PET-OMat-S (machine-learned potential) gives YMn6Sn4Ge2 (space group P6/mmm, No. 191) a volume of 17 Å³/atom. PBE+D3(BJ) predicts that BaLi2S2 (space group P-3m1) has a volume of 22 Å³/atom. optB88-vdW gives Mg4PbSiO8 (space group F-43m, No. 216) a volume of 11 Å³/atom. SCAN gives Al2BiAs (space group P-4m2) a volume of 27 Å³/atom. MACE-MPA-0 (machine-learned potential) gives Zn2Al3 (space group C2/m) (+2% biaxial strain in the (100) plane) a volume of 16 Å³/atom. DFT (PBE) predicts that Mg2Cd3ZnTe6 (space group C222, No. 21) (under uniaxial strain of -0.5% in the [100] direction) has a volume of 34 Å³/atom. GFN1-xTB (tight binding) gives MoSSe (space group P3m1) (-1.5% biaxial strain in the (0001) plane) (remark: doubtful: it relaxed to a cell whose proportions differ from the given one's by over 8%) a volume of 19 Å³/atom. rev-vdW-DF2 predicts that Sn2Ge2Se3Te (space group Pm) (+0.8% uniaxial strain along [010]) has a volume of 27 Å³/atom. PBE+D3(BJ) gives ZrReS3Te (space group P3m1) a volume of 21 Å³/atom. MACE-MPA-0 (machine-learned potential) gives ordered Ir2Ge0.5Si0.5 (space group P-6m2, No. 187) a volume of 14 Å³/atom. DFT (PBEsol) predicts that wurtzite InN (space group P63mc) has a volume of 16 Å³/atom. As measured, it has a volume of 15.39 Å³/atom (diffraction). DFT (PBEsol) gives CaScSi (space group P4/nmm, No. 129) a volume of 24 Å³/atom. optB88-vdW gives Pb5C3Ge2 (space group P3m1, No. 156) a volume of 24 Å³/atom. DFT (PBE) gives Hf2TiVS8 (space group Pm, No. 6) a volume of 22 Å³/atom. r2SCAN meta-GGA gives B8 AlAs a volume of 18 Å³/atom. Experiment gives AlAs (F-43m) a volume of 22.67 Å³/atom (diffraction). RPBE gives FeSi (space group P6_3/mmc, No. 194) a volume of 16 Å³/atom. DFT (PBEsol) predicts that Fe2Co2BC (space group Pm, No. 6) (under uniaxial strain of +1.5% in the [100] direction) has a volume of 9 Å³/atom. DFT (PBEsol) gives B2 MgPd a volume of 16 Å³/atom. Measurements on it find a volume of 15.78 Å³/atom (diffraction). PET-OMat-S (machine-learned potential) predicts that GeSc2Se2Te2 (space group Imm2, No. 44) has a volume of 27 Å³/atom. r2SCAN+D3(BJ) gives Lu2O3 (space group Ia-3, No. 206) a volume of 14 Å³/atom. Experiment gives Lu2O3 (Ia-3) a volume of 14.04 Å³/atom (diffraction). DFT (PBEsol) predicts that calcite-type ZnCO3 has a volume of 9 Å³/atom. Experimentally, ZnCO3 (R-3c) has a volume of 9.39 Å³/atom (diffraction). GFN1-xTB (tight binding) gives Ga7AlN8 (space group Cm) a volume of 13 Å³/atom. SevenNet-l3i5 (machine-learned potential) predicts that Mg2Pt2TlHgSi2 (space group P3m1, No. 156) has a volume of 20 Å³/atom. PET-OMAD-S+D3(BJ) (machine-learned potential) gives RbCdSb (space group P4/nmm, No. 129) (+2.4% (001) biaxial strain) a volume of 31 Å³/atom. revTPSS predicts that C15 CaPd2 (space group Fd-3m) has a volume of 19 Å³/atom. DFT (PBE) gives ordered Hf0.5Zr0.5O2 (space group I4_1/a, No. 88) a volume of 11 Å³/atom. rev-vdW-DF2 predicts that Mg2CdSn5Se8 (space group Pm) has a volume of 28 Å³/atom. r2SCAN meta-GGA gives Al3As2Sb (space group P3m1, No. 156) a volume of 25 Å³/atom. Vashishta (force field) gives α-cristobalite SiO2 (-1.2% (001) biaxial strain) a volume of 13 Å³/atom. Measurements on unstrained SiO2 (P41212) find a volume of 14.27 Å³/atom (296 K, diffraction). DFT (PBE) gives Ba3Zr2S4Te3 (space group I4mm) (at 6 GPa) a volume of 29 Å³/atom. rVV10 gives TaSiGe2 (space group P-4m2, No. 115) a volume of 24 Å³/atom. DFT (PBEsol) predicts that Cd3Se3O10 (space group P2_1, No. 4) has a volume of 14 Å³/atom. As measured, it has a volume of 14.24 Å³/atom (293 K, diffraction).